| Compound | Space group | System | observed | Theory | Remark | Result |
|---|---|---|---|---|---|---|
| periclase (magnesium oxide) | - | (110) surface plane, t_film = 10.5 Å | MgO (Fm-3m): ionisation energy = 9.1 eV (UPS) | hybrid DFT (HSE06) | - | ionization energy 5.53 eV |
| PtRuPd2Ni2Si3 | Amm2 | - | - | DFT-PBE | - | volume 13.4 Å³/atom |
| FeBC | P63mc | (10-10) surface, 7.1 Å film | - | DFT (LDA) | - | computed band gap 0.00 eV |
| MoO4W | - | two-dimensional (2D) nanosheet | - | HSE06@PBE | - | computed widest gap near the Fermi level 1.934 eV; computed gap between filled and empty levels 1.934 eV |
| (100)-oriented CrSi4W surface | Cmmm, orthorhombic | t_film = 4.5 Å | - | DFT-PBE | doubtful | mean distance to the nearest neighbour 2.443 Å; distance between the film's outermost nuclei 2.393 Å; shortest distance between two atoms 2.420 Å |
| chalcopyrite copper indium sulfide | - | - | a = 5.523, c = 11.133 Å (diffraction), density = 4.75 g/cm³ (chalcopyrite) | DFT-PBEsol | - | lattice constant a 5.484 Å; lattice constant c 11.05 Å; density 4.845 g/cm³; mean distance to the nearest neighbour 2.334 Å; shortest distance between two atoms 2.283 Å |
| InSbSeTe2 | R3m, rhombohedral | two-dimensional (2D) nanosheet, 2 layers thick | - | HSE03 | - | computed smallest direct gap 0.499 eV |
| AlNbRu2 | P4/mmm, tetragonal | - | - | DFT-PBE | - | density of states within about 0.2 eV of the Fermi level 0.310 states/eV per atom |
| Rb2CaZnF6 | P4/mmm | neutral Rb vacancy, 30-atom cell | - | DFT-PBEsol | - | net spin moment of the cell 1.001 μB; largest spin moment on one atom 0.098 μB |
| Al3GaN4 | Pm, monoclinic | point defect Si_Al (site 1 of 3), on 1 of 12 sublattice sites | - | DFT (r2SCAN) | - | lattice constant a 5.071 Å; lattice constant b 3.120 Å; lattice constant c 5.401 Å; mean distance from the doped site to its 4 nearest neighbours 1.785 Å; change in volume per atom 0.301 % |
| BaCaLi2Zn2 | Amm2, orthorhombic | - | - | DFT-PBE | - | volume 25.4 Å³/atom |
| (100)-oriented tetragonal zirconia surface | - | t_film = 5.4 Å | - | HSE06@PBE | - | ionization energy 6.14 eV |
| titanium dioxide(B) | - | - | TiO2 (phase not stated): formation enthalpy = -944.7 kJ/mol (298 K) | PW91 | doubtful: it includes the strain energy of another functional's geometry | formation energy -3.19 eV/atom |
| C2GeSn3 | P63mc, hexagonal | point defect Ga_Sn (next to 4 C), 5.56% Ga substitution | - | DFT (r2SCAN) | - | density of states within about 0.4 eV of the Fermi level 0.131 states/eV per atom |
| (001)-oriented tin surface | Cmce, orthorhombic | t_film = 6.5 Å | - | DFT-PBE | doubtful | density of states within about 0.2 eV of the Fermi level 0.577 states/eV per atom |
| (010)-oriented Cd3S2Se surface | Imm2, orthorhombic | t_film = 12.6 Å | - | DFT (r2SCAN) | - | computed band gap 1.68 eV |